Computed values

crystal & space group & theory & shear modulus [GPa] & tensile modulus [GPa] & experimental value \\
\hline
Ni4TiGeRe4Te2O28 & P312 & r2SCAN & 35 & 85 & - \\
Li2ScO2F & Pmmn & r2SCAN & 62 & 155 & - \\
Lu2Hf3 & Cmme & r2SCAN & 42 & 104 & - \\
CdSe & P63/mmc & r2SCAN+rVV10 & 14 & 40 & CdSe (P63mc): shear modulus = 15.29 GPa (polycrystal, 295 K, from pulse-echo speeds of sound), Young's modulus = 50 GPa \\